Calculated properties

Crystal  Space group  System  Functional  Volume [Å³ per atom]  experimental value
orthorhombic W$_{2}$MoSi$_{6}$  C222, no. 21  -  CHGNet 0.3.0 (machine-learned potential)  13.6  -
tetragonal ScTiN$_{2}$  P4/mmm, no. 123  P4/mmm ordering, 67% unlike pairs  DFT-PBEsol  10.2  -
orthorhombic Ca$_{2}$PtZn  Amm2, no. 38  +0.8% strain applied along the [010] axis  DFT-PBE  24.9  -
tetragonal C$_{3}$Si  P$\bar{4}$m2, no. 115  (001) in-plane biaxial strain of +1%  RPBE  8.3  -
bcc Au  -  -  DFT-PBE  18.0  Au (Fm-3m): volume 16.96 Å³/atom (diffraction)
TaMoPt2  Pmm2  -  DFT-PBEsol  15.4  -
trigonal MgCd$_{3}$O$_{4}$  P3m1, no. 156  +0.5% strain applied along the [0001] axis  PET-OMAD-S (machine-learned potential)  15.1  -
trigonal Cd$_{5}$BeS$_{3}$Se$_{3}$  P3m1, no. 156  -  MACE-MPA-0 (machine-learned potential)  26.0  -
monoclinic TaNb$_{3}$P$_{4}$  Cc, no. 9  Cc ordering, 50% unlike pairs  DFT-PBE  16.0  -
CaPdCoAs2  P-4m2  -  DFT-PBE  18.2  -
W4Se7Te  P3m1  +3% biaxial strain in the (0001) plane  SevenNet-0+D3(BJ) (machine-learned potential)  21.5  -
cubic CsPbBr$_{3}$  Pm$\bar{3}$m, no. 221  -  DFT-r2SCAN  41.8  volume 40.45 Å³/atom (diffraction)
orthorhombic RuSe$_{2}$  Pnnm, no. 58  -  PET-OMat-S+D3(BJ) (machine-learned potential)  18.2  RuSe2 (Pa-3): volume 17.41 Å³/atom (diffraction)
orthorhombic NiGe  Pnma, no. 62  -  SevenNet-0 (machine-learned potential)  13.6  volume 13.40 Å³/atom (diffraction)
trigonal CoNiSbI  P3m1, no. 156  -  DFT-PBEsol  17.6  -
monoclinic CsRbLi$_{4}$Br$_{6}$  C2/m, no. 12  -  PET-OMAD-S (machine-learned potential)  27.5  -
monoclinic Hf$_{4}$AgCu  C2/m, no. 12  -2% strain applied along the [001] axis  DFT-PBEsol  18.8  -
monoclinic NbW$_{3}$CN$_{3}$  Cm, no. 8  (001) in-plane biaxial strain of +1.5%  MACE-MPA-0 (machine-learned potential)  10.4  -
tetragonal CaCdO$_{2}$  P4/mmm, no. 123  (001) in-plane biaxial strain of +1.2%  DFT (LDA)  12.9  -
Hg4SSeTe2  Amm2  -  DFT-PBEsol  30.8  -
Ag2TaNbO6  R-3  -  DFT-PBEsol  12.0  -
AlGa5P6  Cm  -  PET-MAD-S 1.6 (machine-learned potential)  20.3  -
orthorhombic YIrC$_{2}$  Amm2, no. 38  -  PET-OMat-S (machine-learned potential)  13.6  -
orthorhombic SrTiO$_{3}$  Amm2, no. 38  at 6 gigapascals  DFT-PBE  11.9  SrTiO3 (Pm-3m) at ambient pressure: volume 11.85 Å³/atom (diffraction)
CoCuZn4Hg4  Cmm2  under uniaxial strain of -3.6% in the [100] direction  DFT-PBE  20.5  -
Ti4CN3  Cmmm  +0.8% biaxial strain in the (010) plane  GFN1-xTB (tight binding)  9.5  -
monoclinic MoPt$_{5}$  Cm, no. 8  (001) in-plane biaxial strain of +2%  MACE-MPA-0 (machine-learned potential)  15.9  -
monoclinic Hf$_{3}$WGe$_{3}$Si$_{5}$  P2, no. 3  -  PET-OMAD-S (machine-learned potential)  15.7  -
tetragonal Ba$_{3}$Y$_{2}$O$_{6}$  I4/mmm, no. 139  -  DFT-PBEsol  18.3  -
orthorhombic Sn$_{2}$GeSiO$_{8}$  Pmmm, no. 47  (100) in-plane biaxial strain of -1%  rigid-ion Morse (force field)  10.3  -
monoclinic HfO$_{2}$  P2$_{1}$/c, no. 14  -  DFT-r2SCAN  11.5  volume 11.53 Å³/atom (diffraction)
In4Ga4SSe7  P3m1  +1.5% biaxial strain in the (0001) plane  r2SCAN+D3(BJ)  27.1  -